Calculations on ordered Mg0.25Cd0.25Zn0.5O (P-42m) with PET-MAD-S 1.6+D3(BJ) (machine-learned potential) yield a volume per atom of 13 Å³/atom.

Calculations on 1T-hafnium(IV) selenide (-0.5% uniaxial strain parallel to [0001]) with r2SCAN+D3(BJ) yield an average lateral strain of 0.028 %.

With RS-DDH, we obtain for ScCu2GaO4 (P-3m1) ((0001) in-plane biaxial strain of +2.25%) a calculated bandgap of 2.4 eV.

Calculations on Rb2SCl6 (Fm-3m) (-0.5% uniaxial strain parallel to [111]) with DFT-PBEsol yield an elastic strain energy of 0.101 meV atom⁻¹ and a uniaxial stress (tension positive) of -0.124 GPa.

With TASK, we obtain for CsPN2 (Fd-3m) (remark: doubtful) a harmonic average of the effective mass of holes over crystal directions of 0.683 mₑ.

With DFT-PBEsol, we obtain for La2C (P4/mmm) a C13 of 37.70 GPa, a C33 of 121.5 GPa, a C44 of 25.73 GPa, a polarization-averaged intraband plasma energy of 3.895 eV, an intraband plasma energy for polarisation parallel to the basal plane of 3.824 eV and an intraband plasma energy for polarisation parallel to the c axis of 4.034 eV.

With DFT-PBEsol, we obtain for NaBeSb (P4/nmm) (remark: doubtful) a ⟨ε_∞⟩ of 10.36, an average κ_L at 300 K of 4.035 W/mK, a basal-plane (⊥ c) lattice thermal conductivity at T = 300 K of 5.036 W/mK, a c-axis phonon thermal conductivity κ_ph at T = 300 K of 2.034 W/mK, an orientation-averaged phonon thermal conductivity at 300 K for isotopically pure material of 4.051 W/mK and an orientationally averaged refractive index in the long-wavelength limit of 3.219.

With PET-OMat-S (machine-learned potential), we obtain for CsTlIn2Br4 (P2/m) an arithmetic mean of the Voigt and Reuss shear moduli of 5.39 GPa, a Hill Young's modulus E_H of 14.40 GPa, a ν_VRH of 0.335, a longitudinal wave velocity of the polycrystalline aggregate of 2.202 km s⁻¹, a speed of sound (shear waves, polycrystal) of 1.097 km s⁻¹ and a Debye temperature Θ_D from the average sound velocity of 106.2 K.

Calculations on HfMoS4 (R3m) with rVV10 yield a volume per atom of 20 Å³/atom.

With DFT-HSE06, we obtain for Ga5SbAs4 (I-4) a calculated minimum vertical band gap of 1.106 eV.

With DFT-PBEsol, we obtain for Ag4TiSe4 (I-42m) a bulk modulus B of 53 GPa.

With DFT-r2SCAN, we obtain for Rh2PdAuNi4Ge4 (I4mm) (+1.6% biaxial strain in the (001) plane, other dimensions held) a lowest zone-centre optic mode frequency (negative when imaginary) of 58.11 cm^-1.

Calculations on TiTa2Nb3 (P4/mmm) (+1.5% uniaxial strain parallel to [110]) with DFT-r2SCAN yield an average lateral strain of -0.602 %.

Calculations on ordered MgIn1.5Ga0.5O4 (R-3m) with DFT-PBEsol (remark: without LO-TO splitting) yield an ω_max(Γ) of 607 cm^-1.

With vdW-DF-cx, we obtain for TaWNb2S8 (P3m1) (remark: doubtful: it includes the strain energy of another functional's geometry) a formation energy per atom of -1.3 eV per atom.

Calculations on ordered In0.25Ga0.25Al0.5N (Amm2) (-1.5% biaxial (001) strain at constant perpendicular cell length) with DFT-r2SCAN yield an elastic strain energy of 7.430 meV atom⁻¹ and a mean biaxial stress (tension positive) of -6.571 GPa.

Calculations on Y5GaN6 (P2/m) with DFT (LDA) yield a volume per atom of 13 Å³/atom.

Calculations on ordered Ba0.5Sr0.5AgP (P-3m1) with N12 (remark: without LO-TO splitting) yield an ω_max(Γ) of 243 cm^-1.

Calculations on AgF (silver monofluoride) (P63/mmc) with DFT-HSE06 (remark: doubtful: it relaxed to a cell whose proportions differ from the given one's by over 8%; without LO-TO splitting) yield an ω_max(Γ) of 321 cm^-1.

With PET-OMat-S (machine-learned potential), we obtain for CsK2Co3Se6 (C2/m) a bulk modulus B of 49 GPa.

With DFT-r2SCAN, we obtain for Ti4Co2Al5Ga (I4/mmm) a theoretical density of 4.943 g/cm3, an average nearest-neighbor distance of 2.634 Å, an a-axis lattice constant of 4.003 Å, a lattice constant c of 21.56 Å, a mean nearest-neighbour (NN) distance of aluminum for a coordination number of 4 of 2.519 Å and a mean nearest-neighbour (NN) distance of gallium for a coordination number of 4 of 2.825 Å.

Calculations on Fe2AsPTe2 (P-1) with DFT-HSE06 yield a volume per atom of 17 Å³/atom.

With DFT-HSE06, we obtain for La2NiSn3 (Pmm2) a calculated bandgap of 0.0 eV.

With DFT-PBEsol, we obtain for Cu2ZnGeS3Te (Cm) (+3% shear, axes [001] and [010]) (remark: doubtful: the gap is so narrow that the bands may be crossed or inverted) a calculated minimum vertical band gap of 0.117 eV.

With DFT-HSE06, we obtain for ordered Ga0.5Al0.5P0.25As0.75 (Fmm2) ((001) in-plane biaxial strain of -1.5%) a calculated minimum vertical band gap of 2.157 eV.

With optPBE-vdW, we obtain for CuAlO2 (copper(I) aluminate) (Pna21) a volume per atom of 12 Å³/atom. As measured, CuAlO2 (R-3m) has a volume of 10.04 Å³/atom (diffraction).

Calculations on LaAs2P (Pm) with DFT-HSE06 (remark: doubtful: it includes the strain energy of another functional's geometry) yield a formation energy per atom of -0.9 eV per atom.

With DFT-PBEsol, we obtain for Ga2STe2 (Imm2) a formation energy per atom of -0.4 eV per atom.

Calculations on B2 RhGa (Pm-3m) with MACE-MPA-0 (machine-learned potential) yield a volume per atom of 14 Å³/atom. Experiment gives RhGa (Pm-3m) a volume of 13.55 Å³/atom (diffraction).

Calculations on BeAl2Te3Se (P1) (+1.5% uniaxial strain parallel to [100]) with HISS yield a calculated minimum vertical band gap of 2.713 eV.

Calculations on cubic titanium(IV) sulfide (Fd-3m) (+4.5% shear, axes [110] and [001]) with DFT-PBEsol yield an elastic strain energy of 4.747 meV atom⁻¹ and a τ_shear of 1.815 GPa.

With r2SCAN+D3(BJ), we obtain for Ge2SSe3 (Cm) (-2.4% biaxial strain in the (001) plane) a lowest zone-centre optic mode frequency (negative when imaginary) of 58.27 cm^-1.